DFT results

Task: estimate the GLLB-SC result for hexagonal LiO (P63/mmc) (+1.5% uniaxial strain along [1-100], other dimensions held).
Answer: calculated band gap 4.7 eV
When unstrained LiO (P63/mmc) is measured, the optical gap is 3.0 eV (powder, 295 K, UV/Vis diffuse reflectance).